Simulation summary

We ran Boltzmann equation in the hybrid HSE06 on ClCrGaO4V (#12) (temperature: 300) (remark: without scattering by spins) and found that its average κ_L at 300 K (HSE06, BTE) is 17.03 W m-1 K-1, its HSE06 lattice thermal conductivity along the least conductive direction at 300 K is 5.82 W m-1 K-1 and its HSE06 anisotropy ratio (max/min) of the lattice thermal conductivity at 300 K is 5.9. When the titanium tin oxide Ti3SnO (#63) is calculated with r2SCAN, the formation energy is -1.3 eV per atom. When the (001) face of yttrium rhodium carbide YRhC (#131) is calculated with r2SCAN, the E_vac − E_F is 4.5 eV. When CdCu2S2SiTe2 (#5) is calculated with r2SCAN, the elastic shear modulus is 27 GPa and the E-modulus is 70 GPa. We ran r2SCAN on CdZnO2 (P3m1) and found that its cell volume per atom is 14 Å³ per atom. We ran r2SCAN on GaPS2Zn2 (#36) and found that its crystallographic density D_x is 4.11 g/cm³, its energy above the convex hull of competing phases is 48 meV per atom and its cohesive energy E_c is 3.29 eV per atom. We ran r2SCAN on B6P (boron subphosphide) (#166) and found that its magnetic moment per atom is 0.0 Bohr magnetons per atom. We ran r2SCAN on the strontium tungsten molybdenum oxide SrWMoO7 (#14) and found that its formation energy is -2.5 eV per atom. When the copper zinc gallium sulfide CuZn2GaS4 (#82) is calculated with r2SCAN, the ε_elec from r2SCAN is 6.25. When As3LiSi2 (#36) is calculated with r2SCANh, the calculated direct gap E_g^dir is 2.20 eV, the calculated E_g (with SOC) is 1.82 eV, the crystallographic density D_x is 3.70 g/cm³ and the energy above the convex hull of competing phases is 28 meV per atom. We ran r2SCAN on B10N2Ti7 (#166) and found that its magnetic moment per atom is 0.0 Bohr magnetons per atom. We ran r2SCAN+rVV10 on KMnHTe (P3m1) and found that its magnetic moment per atom is 0.0 Bohr magnetons per atom. We ran r2SCAN+rVV10 on the (010) face of intermetallic CuZn2Ga (#25) and found that its E_surf is 0.7 J/m^2. We ran PBEsol on the (111) face of CoGe2 (cobalt digermanide) (#225) (no spin) and found that its E_vac − E_F is 4.8 eV. When the (11-20) face of Be3O7Si2 (#155) is calculated with r2SCAN, the E_surf is 0.7 J/m^2. We ran r2SCAN+rVV10 on the indium gallium telluride In6Ga4Te25 (#82) and found that its crystallographic density D_x is 5.95 g/cm³, its energy above the convex hull of competing phases is 5 meV per atom and its cohesive energy E_c is 2.88 eV per atom. We ran r2SCAN on intermetallic Ti2CuZn (#225) and found that its cell volume per atom is 15 Å³ per atom. We ran r2SCAN+U, an upper bound on LiFeO2 (lithium iron(III) oxide) (#33) and found that its energy gain from the polar distortion is 25.6 meV per atom and its polarization switching barrier is 35.9 meV per atom. When Sb2SnTe4 (#186) (temperature: 300) is calculated with Boltzmann equation in r2SCAN+rVV10, the κ_l,avg (300 K, phonon BTE, r2SCAN) is 1.07 W m-1 K-1, the average relative linewidth ⟨Γ/ω⟩ at 300 K from the r2SCAN phonon Boltzmann equation is 3.66 % and the relative coherence contribution to the lattice thermal conductivity at 300 K (BTE, r2SCAN) is 19.63 %. Experiment gives Sb2SnTe4 (R-3m) a thermal conductivity of 0.56 W/(m K) (320 K, less the electrons' part). When the (101) face of sodium actinium sulfide NaAcS2 (#141) is calculated with r2SCAN+rVV10, the E_surf is 0.6 J/m^2. When RbAgIn2Te4 (C2/c) is calculated with r2SCAN, the crystallographic density D_x is 5.11 g/cm³, the energy above the convex hull of competing phases is -2 meV per atom and the cohesive energy E_c is 2.83 eV per atom. We ran r2SCAN on Cs8Po (#87) (wavelength: 555, thickness: 200) and found that its CIELAB red–green component is 20, its b* (yellowness/blueness) is 12, its chroma in the L*a*b* color space is 24, its planar-surface α_s is 66 %, its daylight transmittance at a film thickness of 200 nm is 12 % and its width of the spectral range with hyperbolic behavior is 0.00 eV. When LaO24Sr7Ta6V2 (#155) is calculated with r2SCAN, the crystallographic density D_x is 7.50 g/cm³, the energy above the convex hull of competing phases is 55 meV per atom, the cohesive energy E_c is 6.72 eV per atom and the N(E_F) is 0.18 per eV per atom. We ran r2SCAN on the (201) face of terbium indium germanide Tb2InGe2 (#127) and found that its E_vac − E_F is 3.9 eV.